## BaAgZn2Ga [Imm2]
DFT-PBEsol results
V/N: 22 Å³ per atom

## As2BaRuTa [No. 119]
SevenNet-0 (machine-learned potential) results
V/N: 23 Å³ per atom

## Cs2KYNb2O8 [P3m1]
r2SCAN+D3(BJ) results
V/N: 19 Å³ per atom

## 2H-MoTe2, (0001) biaxial strain, ε = -3%
r2SCAN+rVV10 results
V/N: 25 Å³ per atom
experiment: unstrained MoTe2 (P63/mmc): volume = 24.96 Å³/atom (diffraction)

## VRh [Cmmm]
DFT-HSE06 results
V/N: 13 Å³ per atom
experiment: VRh (P4/mmm): volume = 13.58 Å³/atom (diffraction)

## Ba2CuZn [R3m]
rev-vdW-DF2 results
V/N: 37 Å³ per atom

## Bi2GeSe6Si [No. 157]
DFT (LDA) results
V/N: 26 Å³ per atom

## GeSi3 [P-4m2], +0.75% biaxial strain in the (001) plane
WC results
V/N: 21 Å³ per atom

## ordered AlAs0.5Sb0.5 [No. 156], under 2 GPa pressure
AM05 results
V/N: 25 Å³ per atom

## LiScSe4Zn2 [No. 121], under 0.5 GPa pressure
PBEsol0 results
V/N: 24 Å³ per atom

## B2Co3Sc [No. 191]
DFT-HSE06 results
remark: doubtful: it relaxed to a cell whose proportions differ from the given one's by over 8%
V/N: 10 Å³ per atom
experiment: volume = 10.27 Å³/atom (diffraction)

## LaRu2Sb2 [No. 139]
PET-OMat-S (machine-learned potential) results
V/N: 22 Å³ per atom